{"compound": "Cd7S5Te2", "space_group": "R3m", "method": "DFT (PBEsol)", "remark": "doubtful", "lattice thermal conductivity κ_L along c at 300 K [W m⁻¹ K⁻¹]": 2.524}
{"compound": "Al3AsSb2", "space_group": "P3m1", "system": "-2.4% biaxial strain in the (0001) plane", "method": "r2SCAN meta-GGA", "remark": "doubtful: two programs disagree under PBEsol", "lattice thermal conductivity κ_L along c at 300 K [W m⁻¹ K⁻¹]": 35.42}
{"compound": "ordered Ga0.5Al0.5As0.5Sb0.5", "space_group": "P3m1", "method": "DFT (PBEsol)", "remark": "doubtful: two programs disagree under PBEsol", "lattice thermal conductivity κ_L along c at 300 K [W m⁻¹ K⁻¹]": 21.08}
{"compound": "anti-La2O3-type Mg3Sb2", "system": "uniaxially strained by +0.5% along [0001]", "method": "r2SCAN meta-GGA", "remark": "doubtful", "lattice thermal conductivity κ_L along c at 300 K [W m⁻¹ K⁻¹]": 1.567, "experimental value": "unstrained Mg3Sb2 (P-3m1): thermal conductivity 2.08 W/(m K) (295 K)"}
{"compound": "2H-tin disulfide", "space_group": "P-3m1", "system": "biaxial ε_∥ = -4.5%, (0001) plane", "method": "r2SCAN+D3(BJ)", "remark": "doubtful: two programs disagree under rev-vdW-DF2", "lattice thermal conductivity κ_L along c at 300 K [W m⁻¹ K⁻¹]": 1.366, "experimental value": "SnS2 (P-3m1): thermal conductivity 3.45 W/(m K) (nanostructure, 16 nm, in the basal plane, 295 K, microfabricated thermoelectric measurement platform)"}
{"compound": "chalcopyrite Ga0.5Al0.5As", "space_group": "I-42d", "method": "DFT (PBEsol)", "remark": "doubtful", "lattice thermal conductivity κ_L along c at 300 K [W m⁻¹ K⁻¹]": 33.16, "experimental value": "Ga0.5Al0.5As (alloy, F-43m): thermal conductivity 11 W/(m K) (alloy)"}
{"compound": "Al3B2Sb5", "space_group": "R3m", "method": "PET-MAD-S 1.6 (machine-learned potential)", "remark": "doubtful: the k-mesh, or the interpolation on it, may be too coarse", "lattice thermal conductivity κ_L along c at 300 K [W m⁻¹ K⁻¹]": 21.16}
{"compound": "magnesium boron nitride", "space_group": "P4/mmm", "system": "P4/mmm before relaxation", "method": "r2SCAN meta-GGA", "remark": "doubtful: the k-mesh, or the interpolation on it, may be too coarse", "lattice thermal conductivity κ_L along c at 300 K [W m⁻¹ K⁻¹]": 12.86}
{"compound": "CdMg4O6Zn", "space_group": "P-3m1", "system": "uniaxially strained by -2.4% along [0001]", "method": "r2SCAN meta-GGA", "remark": "doubtful: the k-mesh, or the interpolation on it, may be too coarse", "lattice thermal conductivity κ_L along c at 300 K [W m⁻¹ K⁻¹]": 7.637}
{"compound": "h-boron nitride", "space_group": "P63/mmc", "method": "r2SCAN+rVV10", "remark": "doubtful", "lattice thermal conductivity κ_L along c at 300 K [W m⁻¹ K⁻¹]": 7.624, "experimental value": "thermal conductivity 1.7 W/(m K) (hexagonal, polycrystal, along c, 298 K, pyrolytic BN, textured)"}
{"compound": "Al7As2P3Sb2", "space_group": "R3m", "method": "r2SCAN meta-GGA", "remark": "doubtful", "lattice thermal conductivity κ_L along c at 300 K [W m⁻¹ K⁻¹]": 15.04}
{"compound": "CN2O2Y2", "space_group": "P-3m1", "method": "r2SCAN meta-GGA", "remark": "doubtful: two programs disagree under PBEsol", "lattice thermal conductivity κ_L along c at 300 K [W m⁻¹ K⁻¹]": 6.826}